{"compound": "MgZn2-type ScFe2", "system": "FM state", "method": "PBEsol", "V/N [Å³ per atom]": 13.3, "measured": "ScFe2 (Fd-3m): volume = 14.53 Å³/atom (diffraction)"}